DFT results

Formula	Symmetry	Case	measured	Functional	Remark	Result
Ga₂In₅As₂Sb₅	R3m	under 2 GPa	-	DFT (r2SCAN)	-	density of states within about 0.4 eV of the Fermi level 0.046 states/eV per atom
AuMo₂	I4/mmm	-	-	DFT (LDA)	-	volume 15.4 Å³ per atom
Ta₃B₄	Immm	-1.5% axial strain in the [001] direction	unstrained Ta3B4 (Immm): volume 10.30 Å³/atom (diffraction)	PET-OMat-S (machine-learned potential)	-	volume 10.3 Å³ per atom
SbB₃P₃As	Cm	-	-	GFN1-xTB (tight binding)	-	density of states within about 0.2 eV of the Fermi level 0.200 states/eV per atom
TiSrH₄	R-3m	-	-	vdW-DF-cx	-	volume 10.5 Å³ per atom
Ca2Co2SiN	Immm	-	-	PBEsol+DMFT	-	largest lasting moment of a d shell in the paramagnet 0.208 μB; largest instantaneous moment of a d shell 1.408 μB; mass enhancement of the quasiparticles 1.419
cesium hexafluoroplatinate(IV) (Cs₂PtF₆)	Fm-3m	-	-	vdW-DF	-	calculated smallest direct gap 2.577 eV
C₈H₄As₂	P2₁/c	under 1.5 GPa	-	HSE06+D3(BJ)	doubtful: it relaxed to a cell whose proportions differ from the given one's by over 8%	calculated band gap 1.38 eV